GFN1-xTB (tight binding) gives Ti (Fm-3m) a shear modulus (Hill average) of 60.70 GPa, a Young's modulus (Hill average) of 160.7 GPa, an elastic constant C11 of 220.3 GPa, an elastic constant C12 of 117.5 GPa, an elastic constant C44 of 67.86 GPa and a Poisson's ratio (Hill average) of 0.324. As measured, Ti (P63/mmc) has a shear modulus of 43.8 GPa (293 K, isotropic aggregate) and a Young's modulus of 106 GPa (tensile). As measured, Ti (hcp, P63/mmc) has a Poisson's ratio of 0.321.

r2SCAN+rVV10 predicts that TiCoCl6 (R3) has a magnetic moment of 0.38 μB/atom.

optB86b-vdW predicts that CoMg (P-6m2) has a magnetic moment of 0.60 μB/atom.

rigid-ion Morse (force field) predicts that BaSrTi2O6 (Amm2) (+1% uniaxial strain along [100]) (remark: doubtful) has an energy relative to the unstrained cell of 0.595 meV/atom and a uniaxial stress, positive in tension of 1.460 GPa.

HSE06@PBE predicts that Cd5HgS2Se4 (P3m1) (under biaxial strain of +1.6% in the (0001) plane) has a calculated band gap of 1.04 eV.

DFT (PBE) gives La5Co3Ga2 (I213) a largest spin moment on one atom of 0.000 μB.

DFT-LDA gives IrPt2NiSi2 (R-3m) a density of states within about 0.2 eV of the Fermi level of 0.606 states/eV per atom.

DFT (PBE) predicts that InGaAlP3 (P3m1) has a hole mass (harmonic mean over directions) of 0.259 m_e.

rev-vdW-DF2 gives MnNiP2S6 (C2) (under biaxial strain of +2.4% in the (001) plane) a volume of 19.7 Å³/atom.

r2SCAN+D3(BJ) gives HfSSe (P3m1) a hole mass (harmonic mean over directions) of 0.285 m_e.

SCAN predicts that AgSbAsI (Pmc21) has a density of states within about 0.4 eV of the Fermi level of 0.314 states/eV per atom.

DFT (PBE) predicts that a two-dimensional structure of HfSn2SSe5 has a lattice constant a of 3.806 Å, a lattice constant b of 19.92 Å, a mean distance to the nearest neighbour of 2.677 Å, a height between the outermost atoms of 3.225 Å, a shortest distance from Sn to its first shell of neighbours of 2.616 Å and a longest distance from Sn to its first shell of neighbours of 2.784 Å.

revPBE predicts that PdAu (R-3m) (under biaxial strain of +2.25% in the (10-10) plane) has a density of states within about 0.2 eV of the Fermi level of 0.633 states/eV per atom and a mean Fermi velocity of 5.257 10⁵ m/s.

AM05 gives Cd6S5Se (C2/m) a calculated band gap of 0.00 eV.

DFT (PBE) predicts that WMoGeSi3 (Amm2) (uniaxial strain ε = -2.25% along [001]) has a volume of 13.9 Å³/atom.

DFT (PBE) gives cubic double perovskite Cs2NaBiF6 a bulk modulus of 30 GPa.

PET-MAD-S 1.6 (machine-learned potential) gives TiMoN (I-4m2) an elastic constant C44 of 98.38 GPa, a Poisson's ratio (Hill average) of 0.293, a longitudinal speed of sound in a polycrystal of 7.276 km/s, a transverse speed of sound in a polycrystal of 3.934 km/s and an elastic Debye temperature of 571.4 K.

DFT (PBEsol) gives WC-type molybdenum monophosphide (under biaxial strain of -2% in the (10-10) plane) a calculated band gap of 0.00 eV. Measurements on unstrained MoP (P-6m2) find a band gap of 0 eV (a metal, no gap).

MACE-MPA-0 (machine-learned potential) predicts that InAlO3 (R32) (under biaxial strain of -0.5% in the (0001) plane) has an energy relative to the unstrained cell of 0.679 meV/atom and a mean in-plane stress, positive in tension of -2.022 GPa.

DFT (r2SCAN) gives Co3Ni2Si10 (C2/m) a density of states within about 0.4 eV of the Fermi level of 0.205 states/eV per atom.

HSEsol predicts that PbSc2HfO6 (P4/mmm) has a calculated smallest direct gap of 1.834 eV.

DFT (r2SCAN) gives Co4NiSi10 (C2/m) (uniaxial strain ε = -1.2% along [010]) a density of states within about 0.4 eV of the Fermi level of 0.260 states/eV per atom, an energy relative to the unstrained cell of 1.304 meV/atom and a uniaxial stress, positive in tension of -2.747 GPa.

GFN1-xTB (tight binding) predicts that SnSi7C5Ge3 (Pm) has a calculated band gap of 0.00 eV.

DFT (PBE) predicts that YAl2GaN4 (Cmmm) (under biaxial strain of +4.5% in the (010) plane) has a volume of 11.0 Å³/atom.